- AgCuCdSnSe2S2 (#81), 2:2 superlattice: r2SCAN meta-GGA heat of formation -0.4 eV per atom
- AlGaTe2 (aluminum gallium telluride) (#123), 1:1 superlattice: r2SCAN+D3(BJ) V/N 24 Å³/atom
- CoNi intermetallic (#123), 3:3 superlattice: DFT (PBEsol) density of electronic states g(E) within roughly 0.4 eV on either side of the Fermi level 1.250 states/eV per atom, spin polarization near the Fermi level -60.08 %, largest single-site spin moment (m_max) 1.634 μB, MAE per atom (> 0 for easy axis) -0.005 meV/atom, K_MCA (> 0 for an easy axis) -0.076 MJ/m³, orbital moment of the most magnetic element 0.067 μB; vs measured: Co0.5Ni0.5 (alloy, Fm-3m): magnetic anisotropy constant -0.0108 MJ/m³ (293 K, K1; composition in %); CoNi (alloy, Fm-3m): ordered moment 1.8 μB (for Co, neutron diffuse scattering)
- MoWB (molybdenum tungsten boride) (#125), 2:2 superlattice: HSE06 hybrid DFT V/N 12 Å³/atom
- φ-AgIn2 (I4/mcm): r2SCAN-L (remark: doubtful: it includes the strain energy of another functional's geometry) heat of formation 0.0 eV per atom
- CsRbMgCdSb2 (#25), 1:1 superlattice: HSE06 hybrid DFT calculated Eg 0.8 eV
- MoWBC2 (Imm2), 3 + 3 superlattice: r2SCAN meta-GGA (remark: doubtful: the cells may differ in a second way, such as a distortion that only some of them made, so their differences needn't come from the stated change) average bond length from W to its 8 closest atoms 2.306 Å, average bond length from Mo to its 8 closest atoms 2.313 Å
- Ti2CdAu intermetallic (#11), 4:4 superlattice: BLYP density of electronic states g(E) within roughly 0.4 eV on either side of the Fermi level 0.821 states/eV per atom
- RuInSn intermetallic (#127), 1:1 superlattice: MACE-MPA-0 (machine-learned potential) V/N 20 Å³/atom
- TiCoPtAl intermetallic (#51): DFT (PBEsol) heat of formation -0.7 eV per atom
- CaMgSn2O6 (calcium magnesium tin oxide) (#38), 1:1 superlattice: DFT (PBEsol) electron band mass 0.27 m0
- NiAgIn4 (P4/mbm), 2 + 2 superlattice: vdW-DF3-opt1 calculated Eg 0.0 eV
- Pb2CdS3 (lead cadmium sulfide) (#71): HSE06 hybrid DFT V/N 24 Å³/atom
- NpO2F2, 2D sheet, parallel-stacked bilayer, O on top of F: HSE06 hybrid DFT calculated Eg 3.6 eV
- Ca6Mg2CN (#123), 1:1 superlattice: HSE06 hybrid DFT heat of formation -0.1 eV per atom
- Hg5ZnSe2Te4 (#156): B3LYP calculated Eg 0.4 eV